* Mg<sub>2</sub>Ge(10-10) slab [P-62m, #189], 6.2 Å film: HSE12 theoretical band gap E<sub>g</sub> 0.00 eV; vs measured: bulk Mg2Ge (antifluorite, Fm-3m): band gap = 0.54 eV (298 K)
* cubic Ba<sub>2</sub>CaWO<sub>6</sub>: HISS+SOC theoretical band gap E<sub>g</sub> 5.02 eV; vs measured: Ba2CaWO6 (I4/m): optical gap = 3.6 eV (at room temperature, from the onset of optical absorption)
* Pt<sub>4</sub>Pd<sub>5</sub>Zn<sub>4</sub>, (110)-oriented film, about 14 Å thick (on the ordered crystal's own axes), with Au for the outermost Pt: HISS theoretical band gap E<sub>g</sub> 0.00 eV
* Ta11NbCr4 [Pm-3m]: r²SCAN-L theoretical band gap E<sub>g</sub> 0.00 eV
* SrGeF [R-3m]: HSE06 theoretical band gap E<sub>g</sub> 1.11 eV
* Nb<sub>2</sub>VW(110) slab [Fm-3m, #225], 6.7 Å film: HSE06 theoretical band gap E<sub>g</sub> 0.00 eV
* ordered Ga<sub>0.2</sub>Al<sub>0.8</sub>As<sub>0.2</sub>Sb<sub>0.8</sub>(11-20) slab [R3m, #160], 8.6 Å film: vdW-DF-cx theoretical band gap E<sub>g</sub> 0.82 eV
* BaHgAsF [P4/nmm], (100) surface, 6.7 Å film: HSE06 theoretical band gap E<sub>g</sub> 0.67 eV
* Y<sub>2</sub>PtAg(110) slab [P4/mmm, #123], 5.0 Å film: HSE06 theoretical band gap E<sub>g</sub> 0.00 eV
* ordered In<sub>0.6</sub>Ga<sub>0.4</sub>As<sub>0.4</sub>Sb<sub>0.6</sub> [C2, #5]: PBEsol theoretical band gap E<sub>g</sub> 0.00 eV
* PtNi<sub>3</sub>(100) slab [I4/mmm, #139], 3.6 Å film: optB88-vdW theoretical band gap E<sub>g</sub> 0.00 eV
* CaAgGa4 [C2/m], (110) surface, 5.1 Å film: HSE06 theoretical band gap E<sub>g</sub> 0.00 eV
* YTi<sub>2</sub>Ir<sub>2</sub>, (100)-oriented film, about 8 Å thick (on the ordered crystal's own axes), with Rh for the outermost Ir: HSE06 theoretical band gap E<sub>g</sub> 0.00 eV
* Cs<sub>2</sub>KCrBr<sub>6</sub>(110) slab [Fm-3m, #225], 7.9 Å film: HSE12 theoretical band gap E<sub>g</sub> 3.42 eV
* (110) Ca2AuN surface [Cmcm], film thickness 10.3 Å: HSE06+D3(BJ) theoretical band gap E<sub>g</sub> 0.26 eV
* Sc<sub>2</sub>InN(001) slab [Cmcm, #63], 9.0 Å film: r²SCAN theoretical band gap E<sub>g</sub> 0.00 eV
* VMo [P4/nmm, #129]: r²SCAN theoretical band gap E<sub>g</sub> 0.00 eV
* alpha-CeC<sub>2</sub>(110) slab, 7.9 Å film: HSE06 theoretical band gap E<sub>g</sub> 0.00 eV; vs measured: bulk CeC2 (CaC2 type, I4/mmm): band gap = 0 eV (metallic, no gap)
* SrMg<sub>2</sub>SbBi [Cm, #8]: RS-DDH+SOC theoretical band gap E<sub>g</sub> 0.87 eV
* Ca<sub>3</sub>Mg<sub>2</sub>Zn<sub>2</sub>, (100)-oriented film, about 11 Å thick (on the ordered crystal's own axes), with In for the outermost Mg: vdW-DF3-opt2 theoretical band gap E<sub>g</sub> 0.00 eV
* PbCdSnSe<sub>3</sub> [C2, #5]: HSE06 theoretical band gap E<sub>g</sub> 0.34 eV
* BaFe<sub>2</sub>Si<sub>2</sub>(101) slab [I4/mmm, #139], 15.2 Å film: PBEsol theoretical band gap E<sub>g</sub> 0.00 eV
* Pt<sub>2</sub>NiCuAl<sub>6</sub>(11-20) slab [P3m1, #156], 6.2 Å film: PBEsol theoretical band gap E<sub>g</sub> 0.00 eV
* Bi2In2Te5S [Pm]: HSE06+D3(BJ) theoretical band gap E<sub>g</sub> 0.47 eV
* K3Na3Bi2 [P3m1], (11-20) surface, 14.1 Å film: HSEsol theoretical band gap E<sub>g</sub> 0.37 eV
* Mg<sub>4</sub>PdAl(100) slab [I422, #97], 13.4 Å film: HSE06 theoretical band gap E<sub>g</sub> 0.00 eV
* Ti<sub>5</sub>Cu<sub>3</sub> [Im-3m, #229]: HSE06 theoretical band gap E<sub>g</sub> 0.00 eV
* InNbO<sub>3</sub> [R-3, #148], 2D sheet, 2 layers: GW (G0W0 from r²SCAN) theoretical band gap E<sub>g</sub> 2.44 eV
* Zr<sub>2</sub>Pt<sub>2</sub>GaSb [I-42d, #122]: HSE06 theoretical band gap E<sub>g</sub> 1.41 eV
* SrNiF<sub>6</sub>(11-20) slab [R-3m, #166], 10.7 Å film: PBEsol theoretical band gap E<sub>g</sub> 0.99 eV
* TiW2 [I4/mmm], (101) surface, 11.9 Å film: r²SCAN+SOC theoretical band gap E<sub>g</sub> 0.00 eV
* FeCo3Ge [Cmcm], (001) surface, 7.9 Å film: HSE03 theoretical band gap E<sub>g</sub> 0.00 eV